CsCl-type CuZr / r2SCAN (remark: without LO-TO splitting) / highest optical phonon frequency at Γ 155 cm-1
Pt2Si (P63/mmc) / SevenNet-l3i5 (machine-learned potential) / average volume per atom 15.2 Å³ per atom; vs lab value: Pt2Si (I4/mmm): volume 15.49 Å³/atom (diffraction)
P14SnZn (Pnma, No. 62), uniaxial [010] strain of +3% / r2SCAN / average volume per atom 21.5 Å³ per atom
F6InTl (R-3, No. 148), in the BiInF6 lattice / PBEsol / bulk elastic modulus 12 GPa
CdNb8 (I4/mmm, No. 139) / PBEsol / calculated VBM–CBM gap 0.00 eV
C2InV5 (Immm, No. 71) / BEEF-vdW / mean density of states in a window of roughly ±0.2 eV centred on EF 0.633 states/eV per atom
carbon diselenide (CSe2) (P4_2/mnm, No. 136), P41212 starting geometry / LDA (remark: doubtful: it includes the strain energy of another functional's geometry) / E_f 0.91 eV per atom
CaRhO6Br (P312) / PBEsol / calculated lowest direct bandgap 0.648 eV
CsSe3 (P-1, No. 2), uniaxial [001] strain of +1.6% / PBEsol / CBM effective mass 0.84 mₑ
GeTe3Tl (P-31m, No. 162) / r2SCAN+rVV10 / average volume per atom 32.1 Å³ per atom
In5N2PAs2 (Imm2) / PET-MAD-S 1.6 (machine-learned potential) / lowest zone-centre optic mode frequency (negative when imaginary) 51.66 cm-1
Fe8PtNi (P3m1) / PET-OMat-S (machine-learned potential) (remark: without LO-TO splitting) / highest optical phonon frequency at Γ 282 cm-1
AuBe5-type Ni5U / MACE-MPA-0 (machine-learned potential) (remark: without LO-TO splitting) / highest optical phonon frequency at Γ 334 cm-1
GaIrLaSi (Cmcm, No. 63) / mBEEF / average volume per atom 19.8 Å³ per atom
F2Ge2O (P4_2/nmc, No. 137) / r2SCAN (remark: doubtful: it relaxed to a cell whose proportions differ from the given one's by over 8%) / CBM effective mass 0.83 mₑ
oxygen (O) (Pnnm, No. 58) / r2SCAN+D3(BJ) / average volume per atom 12.0 Å³ per atom
As2La2MnS2Zn (P-4m2, No. 115), +1% (100) biaxial strain / PBEsol+DMFT / max. long-lived d moment (PM state) 4.580 μB / largest instantaneous d-shell magnetic moment 4.630 μB
Ba2ScTaO6 (P4/mmm), -0.5% uniaxial strain along [001] / PBE0 / calculated lowest direct bandgap 3.249 eV; vs lab value: unstrained Ba2ScTaO6 (Fm-3m): band gap 4.66 eV (powder, diffuse reflectance)
MgS4Zn3 (Cmmm, No. 65) / HSE06 / E_f -0.85 eV per atom
Se8Sn2TaZr (P2/m, No. 10) / rev-vdW-DF2 / average volume per atom 25.6 Å³ per atom
Cu3V (Pm-3m, No. 221) / PBEsol / Debye temperature from elastic constants 363.1 K
Co2Ni3Ru (P3m1, No. 156) / GAM / magnetization M 0.95 μB per atom
Co3Ga4Pt (R3, No. 146) / r2SCAN / mean density of states in a window of roughly ±0.2 eV centred on EF 0.598 states/eV per atom / spin polarisation in the vicinity of the Fermi level -52.54 % / largest atomic spin magnetic moment 1.127 μB
CdI6Mg2 (C2/m, No. 12) / PET-OMat-S+D3(BJ) (machine-learned potential) / average volume per atom 34.4 Å³ per atom
RbRhS2 (R-3m) / r2SCANh / average volume per atom 20.9 Å³ per atom
In3AlNP3 (Amm2) / r2SCAN / average volume per atom 21.4 Å³ per atom
Al4As4B3P3 (R3m, No. 160) / r2SCAN0 / calculated lowest direct bandgap 2.215 eV
AgMgTe4Zn2 (Ama2, No. 40) / r2SCAN+SOC / average volume per atom 30.5 Å³ per atom
lutetium pyrogermanate (Lu2Ge2O7) (P4_32_12, No. 96) / OFR2 / CBM effective mass 0.39 mₑ
Al2As3In2N (Pmm2, No. 25), uniaxial [001] strain of -1% / r2SCAN / mean density of states in a window of roughly ±0.2 eV centred on EF 0.021 states/eV per atom / strain energy 0.443 meV atom⁻¹ / uniaxial stress (+ tensile, − compressive) -0.615 GPa
Al7Ir5 (P3m1, No. 156) / mBEEF (remark: doubtful: it includes the strain energy of another functional's geometry) / E_f -0.45 eV per atom
As4CdGa2Ge (I-42m, No. 121), in the CdGa2SnAs4 lattice / r2SCAN (remark: doubtful: the gap is so narrow that the bands may be crossed or inverted) / calculated lowest direct bandgap 0.047 eV